Simulation summary

Hg2Zn5S7 in I-4m2, -3% biaxial strain in the (001) plane; HSE06 hybrid DFT; average volume per atom 21.0 A^3/atom
Ti5CN4 in R-3m; DFT-LDA; E<sub>f</sub> -1.95 eV atom⁻¹
Cd<sub>2</sub>Mg<sub>3</sub>Te<sub>6</sub>Zn in P3m1; DFT (PBEsol); C<sub>13</sub> 26.81 GPa; C<sub>33</sub> 68.62 GPa; C<sub>44</sub> 10.82 GPa; VRH Poisson's ratio 0.351; longitudinal sound velocity v<sub>l</sub> (polycrystalline) 3.457 km s⁻¹; isotropic aggregate V<sub>S</sub> 1.656 km s⁻¹
AuGdMg<sub>2</sub> in I4/mmm; TASK; net magnetization 0.00 Bohr magnetons per atom
SbSc<sub>5</sub>Te<sub>4</sub> in Immm; DFT (PBEsol); average volume per atom 24.4 A^3/atom
Br<sub>6</sub>CsSbSn in P312; HSE06 hybrid DFT; calculated lowest direct band-gap energy E<sub>dir</sub> 3.291 eV
PbSn4S5 in R-3m, +2.4% uniaxial strain along [0001]; DFT (PBEsol); average volume per atom 24.2 A^3/atom
AlB<sub>4</sub>N<sub>5</sub> in I-4; DFT-LDA; directionally averaged hole effective mass (harmonic mean) 0.606 m0
Ag2CdSiS2Se2 in C2; PET-MAD-S 1.6 (machine-learned potential); average volume per atom 23.8 A^3/atom
Chevrel-phase Mo<sub>3</sub>S<sub>4</sub>, -0.75% strain applied along the [1-100] axis; DFT (PBEsol); average volume per atom 18.6 A^3/atom; vs experiment: unstrained Mo3S4 (R-3): volume 18.99 Å³/atom (diffraction)
AlMn<sub>5</sub>Tl<sub>2</sub> in I4/mmm; DFT-LDA (remark: not the ground state); calculated energy gap 0.00 eV
Fe<sub>7</sub>Pd in I4/mmm; N12; E<sub>f</sub> 0.07 eV atom⁻¹
In2ZrCl6 in P-31m, at 1.5 GPa; rev-vdW-DF2; average volume per atom 28.9 A^3/atom
Au<sub>2</sub>CoSn<sub>2</sub> in P3m1; PET-OMat-S (machine-learned potential) (remark: doubtful: it relaxed to a cell whose proportions differ from the given one's by over 8%); lowest ω<sub>opt</sub>(Γ) (< 0 if imaginary) 59.21 1/cm
Bi<sub>2</sub>GaHf<sub>3</sub>Zr<sub>3</sub> in P-62m, (11-20) in-plane biaxial strain of +1.5%; MGGAC; density of states N(E) averaged over approximately E<sub>F</sub> ± 0.2 eV 0.320 states/eV per atom
Nb3TeBr7 in P3m1, on the lattice of Nb3TeI7; r2SCAN+D3(BJ); calculated energy gap 0.87 eV